With DFT-PBEsol, we obtain for Hg2P4PbSn (I-4, tetragonal) a B_0 of 62 GPa. With PET-OMAD-S (machine-learned potential), we obtain for ScGaAl2N4 (Cm) a B_0 of 175 GPa. With PET-MAD-S 1.6 (machine-learned potential), we obtain for Cu2RhTi (P4/mmm, tetragonal) a B_0 of 167 GPa. With MACE-MPA-0 (machine-learned potential), we obtain for AgInTe2 (R3m, rhombohedral) a B_0 of 34 GPa. As measured, AgInTe2 (I-42d) has a bulk modulus of 34.01 GPa (powder).